HSE06 hybrid DFT predicts that AlCu₅Zn₂ (space group I4/mmm) (remark: without LO-TO splitting) has a top optical phonon of 279 cm-1.

DFT-LDA predicts that SnSe₂ (tin diselenide) (space group R3̄m) (cell parameters taken from ZrSe₂) has a calculated smallest direct gap of 0.557 eV. When unstrained SnSe2 (P-3m1) is measured, the smallest direct gap is 1.62 eV (optical measurement).